Calculations on Hf3Zr2N5 (space group R-3m) (-1.5% biaxial strain in the (0001) plane, other dimensions held) with WC yield a DOS within ~0.2 eV of E<sub>F</sub> of 0.324 states/eV per atom.
Calculations on InBa2NbO6 (space group P4/mmm) with HSE06@PBE yield a theoretical band gap of 1.99 eV.
With PBE, we obtain for Pb2SbCl (space group P4/mmm) a volume of 32.5 Å3/atom.
With HSE06@PBE, we obtain for bismuth oxyselenide (space group I4/mmm) (+4.5% axial strain in the [001] direction) a theoretical lowest direct band-gap energy E<sub>dir</sub> of 2.331 eV.
Calculations on CoAg (space group P2/m) (on the lattice of CoCu) with PBEsol yield a mean NN distance of 2.435 angstrom and a ⟨d<sub>NN</sub>⟩ (Ag site, 12-fold coordination) of 2.496 angstrom.
With PBE, we obtain for fluorite silica a theoretical lowest direct band-gap energy E<sub>dir</sub> of 2.010 eV. When SiO2 (P42/mnm) is measured, the optical gap is 8.75 eV (single crystal, 290 K, optical absorption threshold).
With GFN1-xTB (tight binding), we obtain for Ge<sub>4</sub>C (space group I-4m2) a C44 of 44.69 GPa, a Poisson's ratio (Voigt–Reuss–Hill average) of 0.294, an empirical Vickers hardness estimate of 6.559 GPa, a v<sub>L</sub> (polycrystal) of 5.343 km/s, a shear sound speed (polycrystalline) of 2.884 km/s and a Debye temperature from elastic constants of 357.7 K.
Calculations on Ti<sub>2</sub>ZrBa<sub>3</sub>O<sub>9</sub> (space group P4mm) with PBEsol yield a unit cell dimension a of 4.064 angstrom, a length of lattice vector c of 12.17 angstrom, a ρ of 6.138 g/cc, a mean NN distance of 2.151 angstrom, a shortest bond length from Ba to its first coordination sphere of 2.791 angstrom and a distance from barium to the furthest atom in its first coordination sphere of 3.027 angstrom.
With PBEsol, we obtain for a sheet of LaLuGeI2 (-1.2% biaxial strain in its plane) (remark: doubtful) an E<sub>vac</sub> − E<sub>VBM</sub> of 4.48 eV.
With PBE, we obtain for Al<sub>2</sub>CS (space group R-3m) (+1% axial strain in the [1-100] direction) a strain averaged over the two transverse directions of -0.138 %.
With PBE, we obtain for Li2SnN2 (space group P-3m1) a ρ of 5.178 g/cc, a mean NN distance of 2.113 angstrom, a unit cell dimension a of 3.291 angstrom, a length of lattice vector c of 5.492 angstrom and a ⟨d<sub>NN</sub>⟩ (Sn site, 6-fold coordination) of 2.274 angstrom.
Calculations on zinc-blende manganese telluride (at 3 GPa) with PBEsol yield a volume of 27.7 Å3/atom. As measured, MnTe (P63/mmc) at ambient pressure has a volume of 25.08 Å³/atom (diffraction).